Pb2SnSiCl12 (space group C2) | optB86b-vdW (remark: doubtful: it includes the strain energy of another functional's geometry) | energy of mixing ΔE_mix (reference states: PbSiCl6 and PbSnCl6, both in space group P312) -0.096 meV per atom
ScAl5N6 (space group C2/m), (010) surface, 4.4 Å film | rev-vdW-DF2 (remark: doubtful: it includes the strain energy of another functional's geometry) | surface energy per unit area 3.87 J m-2
β-MnNi, neutral manganese vacancy, 32-atom cell | DFT (PBE) | average outward relaxation of the first-neighbor shell around the defect -0.014 angstrom | largest atomic shift in the host crystal 0.027 angstrom
orthorhombic VHfSi4 (space group No. 38), (010) slab, 7.1 Å film | DFT (PBE) | calculated energy gap 0.00 eV
hexagonal H4AsF (space group No. 186), oxygen substituting for fluorine, 1 in 6 | DFT (PBE) | cell parameter a 6.244 angstrom | lattice constant c 9.960 angstrom | average distance from the dopant site to its nearest neighbor 0.985 angstrom | ΔV_atom/V_atom 1.479 %
orthorhombic Ga3InSb3As (space group No. 38), neutral copper interstitial, 32-atom cell, from the pure elements | DFT-LDA (remark: doubtful: it includes the strain energy of another functional's geometry) | defect formation enthalpy ΔHf 1.05 eV
rutile chromium dioxide, gallium substituting for chromium, 1 in 8 | SCAN | near-Fermi-level density of states (DOS, window half-width ≈ 0.4 eV) 0.270 states/eV per atom | DOS spin polarization near EF 99.84 % | total spin magnetic moment of the cell 13 μ_B | maximum atom-resolved spin moment 2.235 μ_B
zuktamrurite (iron diphosphide), neutral phosphorus-on-iron antisite, 24-atom cell, P-rich | DFT (PBE) | defect formation enthalpy ΔHf 2.26 eV
orthorhombic Al3N2As (space group No. 44), (100) slab, 9.9 Å film | PBE+D3(BJ) | electron affinity χ 3.74 eV
cubic strontium titanium oxide, vanadium substituting for titanium, 1 in 8 | DFT (PBE) (remark: doubtful) | total spin magnetic moment of the cell 0.333 μ_B | maximum atom-resolved spin moment 0.288 μ_B
YSc3InN5 (space group I4mm), C substituting for N (next to 2 Sc and 4 Y), 1 in 25 | DFT (PBEsol) (remark: doubtful) | total spin magnetic moment of the cell 0.393 μ_B | maximum atom-resolved spin moment 0.165 μ_B
trigonal MoVN2 (space group No. 164), (10-10) slab, 9.6 Å film | PET-OMAD-S (machine-learned potential) | surface energy per unit area 2.02 J m-2
tungsten disulphide (WS2), tellurium substituting for sulfur in a sheet, 1 in 24 | hybrid DFT (HSE06) (remark: doubtful) | ionization potential 6.14 eV
zinc telluride (ZnTe), (110) slab, 4.4 Å film | HSE06@PBE | calculated lowest direct bandgap 3.156 eV [experiment: bulk ZnTe (F-43m): band gap 2.26 eV (298 K)]
rock salt nickel monoxide | DFT (PBEsol) (remark: not the ground state; doubtful) | net spin moment 0.72 μ_B/atom
TiAl3-type Pd3V, (100) slab, 3.8 Å film | DFT (PBEsol) | nearest-neighbor distance averaged over all atoms 2.511 angstrom | distance between the top and bottom atomic planes of the slab 2.488 angstrom | shortest interatomic distance 2.478 angstrom
rock salt niobium(IV) carbide | DFT-LDA | near-Fermi-level density of states (DOS, window half-width ≈ 0.4 eV) 0.387 states/eV per atom
triclinic Zr2Hf2S4TeSe3 (space group No. 1) | hybrid DFT (HSE06) | calculated energy gap 2.03 eV
BiSbSe2Te (space group R3m) | PBE+D3 (remark: doubtful: it includes the strain energy of another functional's geometry) | ΔEf -0.25 eV atom⁻¹
hexagonal VNb4Se8 (space group No. 194) | DFT (PBEsol) | cell parameter a 6.862 angstrom | lattice constant c 12.57 angstrom [experiment: c = 12.66 Å (Co1/4NbSe2 type, powder)]
TaNb2CN2 (space group Imm2), (010) surface, 6.6 Å film | PET-OMat-S (machine-learned potential) | surface energy per unit area 1.11 J m-2
Ta2W2GeSi7 (space group Cm) | WC | near-Fermi-level density of states (DOS, window half-width ≈ 0.4 eV) 0.239 states/eV per atom
rhombohedral iron(II) chloride (FeCl2) (space group No. 166), two-dimensional crystal, 3 layers | DFT (PBEsol) | net spin moment 1.33 μ_B/atom
monoclinic In3Sb3SeTe8 (space group No. 8) | PBE+D3(BJ) | Te–neighbour distance averaged over the 3 closest atoms 3.007 angstrom
rhombohedral AgP2BiSe6 (space group No. 148), two-dimensional crystal, 1 layer | PBE+D3(BJ) (remark: doubtful) | ionization potential 5.64 eV
monoclinic ordered Sc0.5In0.5N (space group No. 8) | DFT (PBEsol) | volume per atom 11.9 Å3/atom
hexagonal VWS2Te2 (space group No. 187), indium substituting for vanadium, 1 in 4 | PBE+D3(BJ) | substitutional energy 1.72 eV
β-NaFeO2-type magnesium silicon nitride, (010) slab, 12.9 Å film | HSE06@PBE | calculated energy gap 4.31 eV [experiment: bulk MgSiN2 (wurtzite-type superstructure, orthorhombic, Pna21): band gap 5.6 eV (powder, X-ray absorption and emission spectroscopy)]
titanium monosilicide (TiSi), (100)-oriented slab, about 7 Å thick, with Hf for the outermost Ti | DFT (PBEsol) | near-Fermi-level density of states (DOS, window half-width ≈ 0.2 eV) 0.516 states/eV per atom
tetragonal NiCoNbSi2 (space group No. 119) | DFT (PBEsol) | net spin moment 0.05 μ_B/atom
InAlNSb (space group R3m), (11-20) surface, 5.9 Å film | DFT (PBE) | surface energy per unit area 0.41 J m-2
cubic ordered Sn0.375Si0.125Ge0.5 (space group No. 215), aluminum substituting for tin, 1 in 12 | DFT-LDA (remark: doubtful) | near-Fermi-level density of states (DOS, window half-width ≈ 0.4 eV) 0.136 states/eV per atom